DFT results

r2SCAN+D3(BJ) run on triclinic C6H12N2O8 (space group P-1), at 4 gigapascals finished: volume per atom = 7.4 Å3/atom [lab value: C6H12N2O8 (P-1) at ambient pressure: volume 8.99 Å³/atom (120 K, diffraction)]